According to MACE-MPA-0 (machine-learned potential), CuAlSiO4 [Imma] has a lowest q = 0 optical phonon frequency ν_opt (minus sign if imaginary) of -45.95 1/cm.

Experiment gives unstrained BeSe (zincblende, F-43m) a smallest direct gap of 5.5 eV (direct gap at zone centre). According to HSE06+D3(BJ), BeSe [No. 164] (with the lattice vectors of BeS) has a theoretical minimum direct band gap of 5.131 eV.

At the DFT-PBEsol level, Na2TaNb5O16 [P1] (remark: doubtful: the cell isn't fully relaxed; without LO-TO splitting) shows a highest-frequency Γ mode without LO–TO splitting of 885 1/cm.

According to DFT-r2SCAN, TiPt5P [No. 123] has an electrical resistivity at 300 K of 63.7 uOhm cm.

According to DFT-r2SCAN, TiSi3C4 [No. 160] has a ρ of 3.398 g cm⁻³, a mean NN distance of 1.904 Å, a unit-cell parameter a of 3.128 Å, a lattice parameter c of 31.17 Å and a mean distance between the titanium site and the 4 closest atoms of 2.005 Å.

At the DFT-PBEsol level, Ni5Ag [No. 123] shows a net magnetization of 0.47 Bohr magnetons per atom.

According to DFT-r2SCAN, La2BiSb [P4/mmm] has a cell volume per atom of 36.1 Å³ per atom.

According to DFT-PBEsol, Nb3VRu2 [No. 6] has a theoretical bandgap energy of 0.00 eV.

According to DFT-r2SCAN, Rb2KAu3Bi2 [No. 166] (external pressure of 2 GPa) (remark: without LO-TO splitting) has a highest-frequency Γ mode without LO–TO splitting of 164 1/cm.

At the SCAN+rVV10 level, AlNbO4 [No. 65] shows an enthalpy of formation of -3.16 eV atom⁻¹.

According to DFT-r2SCAN, MgRuGe2O6 [No. 12] (with the lattice vectors of MgRuPb2O6) (remark: doubtful; without LO-TO splitting) has a highest-frequency Γ mode without LO–TO splitting of 577 1/cm.

When unstrained Nb (Im-3m) is measured, the volume is 17.98 Å³/atom (diffraction). According to HSEsol, omega-Nb [P6/mmm] (-1.5% uniaxial strain along [1-100]) has a cell volume per atom of 17.7 Å³ per atom.

At the SOGGA level, CdAl2 [Fm-3m] shows a bulk modulus K of 64 GPa.

According to DFT-PBEsol, Ba2CdO3 [No. 164] has a cell volume per atom of 17.8 Å³ per atom.

At the DFT-PBEsol level, Ga2Al2BSb5 [No. 160] shows an average DOS within approximately ±0.2 eV of the Fermi level of 0.035 states/eV per atom, a Voigt–Reuss–Hill shear modulus of 32.18 GPa, an aggregate Young's modulus Y (VRH) of 81.42 GPa, a C11 of 101.3 GPa, a C12 of 35.83 GPa and a C13 of 31.10 GPa.

According to DFT-r2SCAN, ZnSiO3 [R3c] has an average electron effective mass of 0.34 m₀.

At the DFT-r2SCAN level, Nb2Ta2GeSi [No. 99] shows a cell volume per atom of 16.9 Å³ per atom.

At the DFT-PBEsol level, Sc2SnSiO7 [No. 8] shows an enthalpy of formation of -2.83 eV atom⁻¹.

According to DFT-PBEsol, Na2LaBiTeS3 [No. 6] has a cell volume per atom of 26.2 Å³ per atom.

According to EAM (force field), TaW3Mo4 [No. 47] ((100) biaxial strain, ε = -0.75%) (remark: without LO-TO splitting) has a highest-frequency Γ mode without LO–TO splitting of 268 1/cm.

According to DFT-r2SCAN, Au2GaSb [No. 160] has a cell volume per atom of 21.4 Å³ per atom.

According to GFN1-xTB (tight binding), ordered Si0.125Ge0.875 [No. 115] (-2% uniaxial deformation along [110]) has a lowest q = 0 optical phonon frequency ν_opt (minus sign if imaginary) of 53.79 1/cm.

According to DFT-r2SCAN, ScSn2NbO6 [No. 38] has a bulk modulus K of 97 GPa.

At the PET-MAD-S 1.6 (machine-learned potential) level, CsKSe6At2 [R3] shows a C11 of 11.52 GPa, a C12 of 12.69 GPa, a C13 of 4.63 GPa, a C33 of 5.80 GPa and a C44 of 0.93 GPa.